Calculated properties

| Crystal | Space group | Case | measured | Functional | Remark | Result |
|---|---|---|---|---|---|---|
| Cs3OsO4 | I4/mmm | - | - | PET-OMat-S (machine-learned potential) | - | volume 24.2 Å³/atom |
| Ag$_{6}$Si | R-3m | - | - | GFN1-xTB (tight binding) | - | lowest optical phonon at the zone centre (negative if imaginary) 14.39 cm⁻¹ |
| Pt$_{2}$NbMg | P4/mmm | - | - | DFT (PBEsol) | - | density of states within about 0.2 eV of the Fermi level 0.378 states/eV per atom |
| SnHgCu$_{2}$S$_{4}$ | Ama2 | - | - | SCAN+rVV10 | - | density of states within about 0.4 eV of the Fermi level 0.269 states/eV per atom |
| NbNaSe$_{2}$ | P-6m2 | - | - | HISS+SOC | - | lowest optical phonon at the zone centre (negative if imaginary) 127.9 cm⁻¹ |
| B$_{6}$P$_{5}$As | Cm | [001]–[010] shear strain: +3.38% | - | r2SCAN meta-GGA | - | hole mass (harmonic mean over directions) 0.263 m_e; energy relative to the unstrained cell 7.374 meV/atom; shear stress 5.840 GPa |
| NbVCN | C2/m | - | - | r2SCAN meta-GGA | - | shortest distance from Nb to its first shell of neighbours 2.095 Å; longest distance from Nb to its first shell of neighbours 2.221 Å |
| C$_{28}$H$_{22}$O$_{2}$S$_{4}$ | P2$_{1}$/c | under 4 GPa | - | DD-r2SCANH | - | theoretical smallest direct gap 2.063 eV |
| BiIn$_{2}$Ag | R3m | - | - | DFT (PBEsol) | - | volume 26.2 Å³/atom |
| AlY$_{4}$S$_{3}$ | I4/mmm | fixed Y$_{4}$InS$_{3}$ cell | - | DFT (PBEsol) | - | density of states within about 0.2 eV of the Fermi level 0.298 states/eV per atom; shear modulus (Hill average) 46.94 GPa; Young's modulus (Hill average) 115.8 GPa; elastic constant C11 172.7 GPa; elastic constant C12 21.30 GPa; elastic constant C13 18.41 GPa |
| AuCaGe$_{2}$ | Cmcm | - | - | DFT-LDA | - | density of states within about 0.2 eV of the Fermi level 0.291 states/eV per atom |
| CuLi$_{8}$ | I4/mmm | - | - | DFT (PBEsol) | - | density of states within about 0.2 eV of the Fermi level 0.467 states/eV per atom |
| Au7In2Ga2 | C2/m | at 5 GPa | - | DFT (PBEsol) | - | lattice constant a 11.89 Å; lattice constant b 8.768 Å; lattice constant c 4.151 Å; density 14.22 g/cm³; mean distance to the nearest neighbour 2.598 Å; shortest distance from Au to its first shell of neighbours 2.532 Å |
| Nb$_{5}$Se$_{4}$ | I4/m | (110) plane strained biaxially by +3%, remaining dimensions unchanged | unstrained Nb5Se4 (I4/m): band gap = 0 eV (a metal, no gap) | DFT (PBEsol) | - | theoretical band gap 0.00 eV |
| Al$_{3}$In$_{3}$As$_{4}$P$_{2}$ | Cm | under 0.5 GPa | - | r2SCAN meta-GGA | - | lattice constant a 15.23 Å; lattice constant b 4.094 Å; lattice constant c 9.785 Å; density 4.455 g/cm³; mean distance to the nearest neighbour 2.455 Å; shortest distance from In to its first shell of neighbours 2.533 Å |
| EuBr$_{3}$ | Cmcm | - | - | HSE06+D3(BJ) | - | magnetic moment 1.50 μB/atom |
| AlIn$_{2}$Sb$_{3}$ | I4/mmm | - | - | r2SCAN meta-GGA | - | volume 26.7 Å³/atom |
| Sn$_{4}$CdZn$_{3}$As$_{6}$Sb$_{2}$ | P1 | - | - | SevenNet-0 (machine-learned potential) | - | volume 28.5 Å³/atom |
| VTiO$_{3}$ | R3c | - | - | r2SCAN+rVV10 | - | magnetic moment 0.00 μB/atom |
| Zn$_{3}$RuLa$_{4}$ | Pmm2 | - | - | HSE06 hybrid DFT | - | density of states within about 0.2 eV of the Fermi level 0.803 states/eV per atom |
| Sn$_{2}$InAg$_{4}$Sb | Pmm2 | - | - | DFT (PBEsol) | - | volume 21.2 Å³/atom |
| Mo$_{6}$PbC$_{3}$Ge$_{4}$ | R3m | - | - | DFT (PBEsol) | - | theoretical band gap 0.00 eV |
| Sn$_{5}$AuCo$_{4}$ | P4/mmm | - | - | DFT (PBEsol) | - | formation energy 0.09 eV/atom |
| HfTiVSe6 | Cm | - | - | PBEsol+DMFT | - | largest lasting moment of a d shell in the paramagnet 1.187 μB; largest instantaneous moment of a d shell 2.054 μB; mass enhancement of the quasiparticles 1.879 |
| Pu4YCo3 | I4/mcm | - | - | DFT (PBEsol) | doubtful | formation energy -0.10 eV/atom |
| PtRu$_{9}$ | P-6m2 | [1-100]–[11-20] shear strain: +3.6% | - | MACE-MPA-0 (machine-learned potential) | - | energy relative to the unstrained cell 12.31 meV/atom; shear stress 7.753 GPa |
| TaZr$_{3}$C$_{2}$N$_{2}$ | R-3m | under biaxial strain of -1% in the (0001) plane | - | PET-OMat-S (machine-learned potential) | - | energy relative to the unstrained cell 3.469 meV/atom; mean in-plane stress, positive in tension -4.644 GPa |
| Ga$_{2}$ZnAg$_{2}$S$_{5}$ | Cm | under biaxial strain of -1% in the (001) plane | - | WC | - | electron effective mass 0.15 m_e |
| Ta$_{2}$LiNaS$_{4}$ | P-3m1 | - | - | rVV10 | - | formation energy -1.33 eV/atom |
| Y3Au2Mg3 | P-62m | - | - | r2SCAN meta-GGA | - | density of states within about 0.2 eV of the Fermi level 0.824 states/eV per atom |
| CuTa$_{6}$C$_{3}$S$_{6}$ | C2/m | - | - | MACE-MPA-0 (machine-learned potential) | - | lowest optical phonon at the zone centre (negative if imaginary) -51.56 cm⁻¹ |
| SnMn2SeS2 | C2/m | on the lattice of SnPt2SeS2 | - | r2SCAN meta-GGA | - | density of states within about 0.4 eV of the Fermi level 0.239 states/eV per atom; spin polarisation near the Fermi level -27.31 %; largest spin moment on one atom 4.446 μB |